antiperovskite Ca3GeN | DFT-PBEsol | cell volume per atom: 21.7 Å³ per atom; vs lab value: volume = 21.53 Å³/atom (diffraction)
ordered AlP0.8As0.2 in R3m | DFT (LDA) | cell volume per atom: 20.6 Å³ per atom
tetragonal perovskite potassium niobate, +2.25% equibiaxial strain in (001) | DFT (LDA) | cell volume per atom: 12.8 Å³ per atom; vs lab value: unstrained KNbO3 (P4mm): volume = 12.98 Å³/atom (diffraction)
YAgVO4 (yttrium silver vanadium oxide) in P4/nmm | PBE+U | cell volume per atom: 14.4 Å³ per atom